Simulation summary

Task: estimate the DFT-PBEsol result for monoclinic InAl₃AsP₃ in Cm.
Answer: volume 22.1 Å³ per atom

Q: What does DFT-PBE give for the neutral V_Sn defect in tetragonal Pt₆GaSn in P4/mmm (supercell of 32 atoms)?
A: The density of states within about 0.4 eV of the Fermi level is 0.643 states/eV per atom.

Q: What does revPBE give for PbS in P63mc?
A: The volume is 29.3 Å³ per atom.
Experimentally, PbS (Fm-3m) has a volume of 25.98 Å³/atom (200 K, diffraction).

Task: estimate the DFT-PBEsol result for the orthorhombic Ge₂N₂O (010) surface in Cmc2₁ (thickness t = 8.7 Å).
Answer: electron affinity 4.94 eV

Q: What does DFT-PBE give for the α-Ga₂O₃ (0001) surface in R3̄c (thickness t = 6.7 Å)?
A: The ionization potential is 7.30 eV.

Task: estimate the DFT-PBEsol result for the orthorhombic Hf₂Mo₂CN (100) surface in Cmmm (thickness t = 10.4 Å).
Answer: density of states within about 0.2 eV of the Fermi level 0.818 states/eV per atom

Q: What does DFT-PBE give for the monoclinic Hf₂TaC₃ (100) surface in C2/m (thickness t = 6.8 Å) (remark: doubtful: it includes the strain energy of another functional's geometry)?
A: The surface energy is 1.70 J/m².

Task: estimate the DFT-PBEsol result for the As_Sb defect in cubic AuSb₂ in Pa3̄ (1 out of 16).
Answer: density of states within about 0.4 eV of the Fermi level 0.431 states/eV per atom

Task: estimate the PBE+D3 result for In2TeSe in R3m (remark: doubtful: it includes the strain energy of another functional's geometry).
Answer: formation energy -0.45 eV per atom

Q: What does DFT-PBE give for the (010) surface of Ta2O5 in Pmmn (13.1 Å film)?
A: The electron affinity is 4.56 eV.
Experiment gives Ta2O5 (phase not stated) an electron affinity of 3.3 eV.

Q: What does MACE-MPA-0 (machine-learned potential) give for rocksalt LaAs in Fm3̄m?
A: The volume is 29.8 Å³ per atom.
In experiments on it, the volume is 29.09 Å³/atom (diffraction).

Task: estimate the PET-MAD-S 1.6 (machine-learned potential) result for the trigonal ordered Ga₀.₅Al₀.₅N (112̄0) surface in P3m1 (thickness t = 9.5 Å).
Answer: surface energy 2.18 J/m²

Q: What does r2SCAN+rVV10 give for orthorhombic ordered W₀.₅Mo₀.₅O₃ in Pmn2₁?
A: The hole mass (harmonic mean over directions) is 1.732 m_e.

Q: What does DFT-PBEsol give for the trigonal In₂GaP₃ (112̄0) surface in P3m1 (thickness t = 8.1 Å)?
A: The computed smallest direct gap is 1.452 eV.

Q: What does DFT-PBEsol give for the Sb_Ge defect (site 2 of 6) in triclinic ordered Ge₀.₆Si₀.₄ in P1 (1 out of 18)?
A: The lattice constant a is 3.961 Å, the lattice constant b is 5.621 Å, the lattice constant c is 10.51 Å, the mean distance from the doped site to its 4 nearest neighbours is 2.613 Å and the change in volume per atom is 1.863 %.

Q: What does MACE-MPA-0 (machine-learned potential) give for the orthorhombic Y₂Mn₂AlSb (010) surface in Amm2 (thickness t = 5.9 Å)?
A: The surface energy is 1.10 J/m².

Q: What does DFT-PBEsol give for monoclinic ordered Sb₂Se₀.₅S₂.₅ in P2₁/m?
A: The lattice constant a is 10.95 Å, the lattice constant b is 3.851 Å and the lattice constant c is 11.43 Å.

Task: estimate the DFT-r2SCAN result for the monoclinic Mg₄Zn₃O₇ (100) surface in C2/m (thickness t = 9.5 Å).
Answer: computed band gap 2.15 eV

Task: estimate the DFT-r2SCAN result for the neutral In_Ga defect in CuPt-ordered In₀.₅Ga₀.₅As (supercell of 28 atoms).
Answer: mean outward shift of the defect site's first shell of neighbours 0.139 Å and largest shift of a host atom 0.139 Å

Task: estimate the PET-OMat-S (machine-learned potential) result for rhombohedral ordered In₁.₅Ga₀.₅S₃ in R3.
Answer: volume 21.8 Å³ per atom

Q: What does r2SCAN+rVV10 give for the neutral V_S defect (site 3 of 7) in triclinic Hf₂Pt₂S₇Se in P1 (supercell of 24 atoms)?
A: The computed widest gap near the Fermi level is 0.611 eV and the computed gap between filled and empty levels is 0.611 eV.

Q: What does optB86b-vdW give for WMo2Si6 in C222 (remark: doubtful: it includes the strain energy of another functional's geometry)?
A: The formation energy is -0.38 eV per atom.

Task: estimate the DFT-r2SCAN result for the (101) surface of SrFe2As2 in I4/mmm (11.3 Å film) (remark: doubtful: it includes the strain energy of another functional's geometry).
Answer: surface energy 1.37 J/m²

Q: What does PBE+D3 give for α-cristobalite SiO2 in P41212?
A: The computed widest gap near the Fermi level is 6.228 eV and the computed gap between filled and empty levels is 6.228 eV.
In the lab, SiO2 (phase not stated) shows a band gap of 9.0 eV (indirect).

Task: estimate the PET-OMAD-S (machine-learned potential) result for orthorhombic AgCu₂Sn in Pmn2₁.
Answer: lowest optical phonon at the zone centre (negative if imaginary) 55.05 cm⁻¹

Task: estimate the DFT-PBEsol result for orthorhombic MnVO₄ in Cmmm.
Answer: computed band gap 0.00 eV

Task: estimate the optB86b-vdW result for a 2D sheet of CdI2-type VTe₂ (layer count 2).
Answer: density of states within about 0.2 eV of the Fermi level 0.764 states/eV per atom, spin polarisation near the Fermi level -8.45 % and largest spin moment on one atom 0.456 μB

Task: estimate the vdW-DF-C09 result for the monoclinic FeMoSi₂ (001) surface in P2₁ (thickness t = 4.7 Å) (remark: doubtful: it includes the strain energy of another functional's geometry).
Answer: surface energy 2.91 J/m²

Q: What does DFT-r2SCAN give for Ge2Si5 in Cm?
A: The computed widest gap near the Fermi level is 0.738 eV and the computed gap between filled and empty levels is 0.738 eV.

Q: What does rev-vdW-DF2 give for monoclinic PbCd₂Zn₃Se₆ in Cm (remark: doubtful: it includes the strain energy of another functional's geometry)?
A: The formation energy is -0.55 eV per atom.

Task: estimate the DFT-PBEsol result for the (100) surface of KMgBi in P4/nmm (12.2 Å film).
Answer: electron affinity 3.19 eV

Task: estimate the PBE+D3(BJ) result for a 2D sheet of tetragonal ordered FeSe₀.₅Te₀.₅ in P4/nmm (layer count 3).
Answer: net magnetic moment 0.94 μB per atom